DFT-HSE06 gives MgPt2In (space group I4/mmm) a volume of 16.5 Å³/atom.
DFT-r2SCAN predicts that Sb2Te5 (space group Fdd2) has a volume of 43.4 Å³/atom.
DFT-r2SCAN predicts that Cu2HgO3 (space group #166) has a volume of 11.5 Å³/atom.
HSE06+D3(BJ) predicts that Cd2SbAsBr2 (space group #6) has a volume of 28.6 Å³/atom.
DFT (LDA) gives TiRu3 (space group Pm-3m) a volume of 13.5 Å³/atom.
r2SCAN+rVV10 gives HPbSeCl (space group #12) ((001) biaxial strain, ε = +1.5%) a volume of 24.4 Å³/atom.
PET-MAD-S 1.6+D3(BJ) (machine-learned potential) predicts that GeTeI (space group #2) has a volume of 36.5 Å³/atom.
DFT-r2SCAN gives LaAu4ZnIn (space group #119) a volume of 20.1 Å³/atom.
HISS gives Cd3Hg2SeTe4 (space group R3m) (-1.6% biaxial strain in the (10-10) plane) a volume of 32.9 Å³/atom.
r2SCAN+rVV10 gives AgNi2VS4 (space group #111) a volume of 20.1 Å³/atom.
DFT-PBEsol gives Ag2In (space group #63) ((001) biaxial strain, ε = -1.5%) a volume of 18.1 Å³/atom.
DFT-r2SCAN predicts that Bi2In2S5O (space group #1) has a volume of 23.4 Å³/atom.
PET-OMat-S (machine-learned potential) gives YCuNiGe2 (space group #119) a volume of 16.5 Å³/atom.
PET-MAD-S 1.6 (machine-learned potential) predicts that Cu4S3O (space group I-42m) (at 2.5 GPa) has a volume of 15.1 Å³/atom.
vdW-DF gives MgSc2O (space group #166) a volume of 17.9 Å³/atom.
DFT (LDA) predicts that BeZn3Te4 (space group #115) has a volume of 25.7 Å³/atom.
DFT (LDA) predicts that La3Ga2 (space group #139) has a volume of 26.9 Å³/atom.
vdW-DF-cx predicts that VSnO4 (space group #109) has a volume of 11.2 Å³/atom.
When AgAsO3 (Pca21) is measured, the volume is 13.57 Å³/atom (diffraction). r2SCAN+D4 gives AgAsO3 (space group C2/m) a volume of 12.0 Å³/atom.
optB88-vdW predicts that LiCuSc2S4 (space group #121) has a volume of 21.9 Å³/atom.
When SiO2 (P3221) is measured, the volume is 12.55 Å³/atom (diffraction). vdW-DF3-opt1 gives silica (space group #14) a volume of 13.4 Å³/atom.
MS-PBEl predicts that Ga3NAs2 (space group I-4m2) has a volume of 18.8 Å³/atom.
DFT-HSE06 gives Ba2SrMg (space group #65) a volume of 52.3 Å³/atom.
HISS predicts that MoIrAl (space group #74) has a volume of 14.3 Å³/atom.